Computed values

Crystal	Symmetry	Case	Functional	Remark	Result	lab value
ordered Ca0.25Sr0.75	-	film with its surfaces parallel to the (111) planes, approximately 14 Å thick, with Y on the outermost Ca sites	RPBE	-	WF 2.63 eV	-
tetragonal RuNiAgAl2	I4mm, no. 107	-	PBEsol	-	second-order elastic constant C33 218.4 GPa; second-order elastic constant C44 97.11 GPa; Voigt-Reuss-Hill Poisson ratio ν_VRH 0.286; vL (polycrystal) 5.891 km/s; vt (polycrystal) 3.227 km/s; Debye temperature from elastic constants 450.7 K	-
(10-10) trigonal TaNb2C3 surface	P-3m1, no. 164	5.4 Å thick film	PBEsol	-	WF 4.07 eV	-
rhombohedral Mg5Zn2O7	R-3m, no. 166	point defect Li_{Mg} (site 2 of 3), 20% Li-doped	PBEsol	doubtful	net spin magnetization integrated over the cell 1 μB	-
Zr3CN2	I4/mmm	(001) surface, 13.8 Å film	PBEsol	-	surface energy γ 1.38 J m-2	-
(10-11) trigonal platinum diarsenide surface	P-3m1, no. 164	15.7 Å thick film	r2SCAN	-	electronic density of states near the Fermi level (within about 0.2 eV) 0.433 states/eV per atom	-
(001) cubic manganese surface	Fm-3m, no. 225	10.5 Å thick film	LDA	doubtful: it includes the strain energy of another functional's geometry	surface energy γ 3.91 J m-2	-
(11-20) rhombohedral ordered Hg0.5Zn0.5Te surface	R3m, no. 160	8.8 Å thick film	HSE06	-	calculated band gap 1.90 eV	-
rhombohedral silicon carbide	R-3m, no. 166	point defect As_{Si}, sublattice concentration 1/14	WC	-	calculated widest band gap in the vicinity of the Fermi level 0.283 eV; calculated gap between the highest occupied and lowest unoccupied levels 0.000 eV	undoped SiC (α, P63mc): band gap 3.0 eV (300 K)
NaMnP	P4/nmm	-	LDA	-	electronic density of states near the Fermi level (within about 0.2 eV) 0.593 states/eV per atom; spin polarization near EF -36.83 %; maximum local spin moment 1.376 μB	ordered moment 3.63 μB (powder, for Mn, 15 K, neutron diffraction)
MnFe2Co	P4mm	(110) surface, 6.0 Å film	r2SCAN	-	electronic density of states near the Fermi level (within about 0.2 eV) 0.808 states/eV per atom; spin polarization near EF -55.66 %; maximum local spin moment 3.730 μB	-
rhombohedral Bi2AlRuO6	R-3, no. 148	-	PBE	-	calculated band gap 0.00 eV	-